Simulation summary

When orthorhombic HfNZr (space group Cmmm, #65) (-2.4% biaxial strain in the (100) plane, other dimensions held) is calculated with PBE (remark: doubtful: it includes the strain energy of another functional's geometry), the E_strained − E_unstrained is 55.74 meV per atom. We ran PET-MAD-S 1.6 (machine-learned potential) on rhombohedral CuGaTe2 (space group R-3m, #166) and found that its volume per atom is 23 A^3/atom. When In3AlGa2P6 (space group P31m) is calculated with PBE, the volume per atom is 24 A^3/atom. We ran PBE on trigonal O3ScY (space group P3m1, #156) and found that its enthalpy of formation is -3.5 eV atom⁻¹. We ran PBE on orthorhombic AlCr2Sn2 (space group Cmce, #64) and found that its enthalpy of formation is 0.1 eV atom⁻¹. We ran PET-OMat-S (machine-learned potential) on WMo (space group Cmmm) (+2% biaxial strain in the (100) plane, other dimensions held) and found that its E_strained − E_unstrained is 24.21 meV per atom and its direction-averaged in-plane stress σ_ip (positive for tension) is 11.59 GPa. As measured, unstrained AlN (P63mc) has a volume of 10.43 Å³/atom (diffraction). We ran PBEsol on wurtzite AlN (space group P6_3mc, #186) (-0.75% biaxial strain in the (0001) plane) and found that its volume per atom is 10 A^3/atom. When tetragonal Be2Ge2Li (space group P4/nmm, #129) is calculated with PET-MAD-S 1.6 (machine-learned potential), the enthalpy of formation is 0.0 eV atom⁻¹. We ran r²SCAN on trigonal Al2BN6Y3 (space group P3m1, #156) and found that its computed E_g is 2.0 eV. When trigonal Ag2Au3Pd4Sn3 (space group P-3m1, #164) (-1.2% biaxial strain in the (11-20) plane) is calculated with r²SCAN, the volume per atom is 17 A^3/atom. We ran PBE on monoclinic ordered In0.25Ga0.75P0.75As0.25 (space group Cm, #8) and found that its volume per atom is 23 A^3/atom. When monoclinic InN3Sc2 (space group C2/m, #12) (C2/m order with 39% unlike pairs) is calculated with SevenNet-l3i5 (machine-learned potential), the ΔE relative to the C2/m ordered structure (44% unlike pairs) is -3.856 meV per atom. When GaAlN2 (space group P3m1) (+0.5% biaxial strain in the (0001) plane) is calculated with PBE, the strain component in the direction normal to (0001) is -0.238 %. We ran r2SCAN+D3(BJ) on wolframite-type O4ScTa and found that its energy difference ΔE with respect to the P-4m2 phase is -134.8 meV per atom. When TiSi (space group Cmmm) is calculated with LDA, the volume per atom is 14 A^3/atom. We ran PBE on orthorhombic Co4In9Y11 (space group Cmmm, #65) and found that its magnetic moment per atom is 0.0 μB per atom. When tetragonal ordered Zr0.25Hf0.75O2 (space group P-4m2, #115) is calculated with PBE, the computed E_g is 4.1 eV. In experiments on unstrained MnSi (P213), the band gap is 0 eV (a metal, no gap). When FeSi-type MnSi (+1% biaxial strain in the (001) plane) is calculated with revTPSS, the computed E_g is 0.0 eV. When trigonal ordered Si0.5Ge0.5 (space group P3m1, #156) (at 4 GPa) is calculated with GW (G0W0@PBE), the computed minimum direct band gap is 1.264 eV. When rhombohedral ordered In0.5Ga0.5As0.5Sb0.5 (space group R3m, #160) (at 6 GPa) is calculated with PET-OMat-S (machine-learned potential), the minimum optical phonon frequency ω_min at the Γ point (imaginary modes negative) is 27.55 cm^-1. When tetragonal AlCoLa2O6 (space group P4/mmm, #123) (+2% biaxial strain in the (100) plane) is calculated with AM05 (remark: doubtful: the k-mesh, or the interpolation on it, may be too coarse), the magnetic moment per atom is 0.1 μB per atom. When hexagonal ordered In0.5Ga0.5Se0.5Te0.5 (space group P6_3mc, #186) is calculated with optB88-vdW, the computed minimum direct band gap is 0.260 eV. We ran PBE on tetragonal CN2Nb2Ti (space group I4mm, #107) and found that its volume per atom is 11 A^3/atom. We ran PBEsol on tetragonal FeMn (space group P4/mmm, #123) (+2.4% uniaxial strain along [001], other dimensions held) (remark: doubtful) and found that its density of states within about 0.2 eV of the Fermi energy is 1.529 states/eV per atom, its mean Fermi speed is 3.205 10⁵ m/s, its E_strained − E_unstrained is 7.964 meV per atom and its σ_uniaxial (tensile > 0) is 10.42 GPa.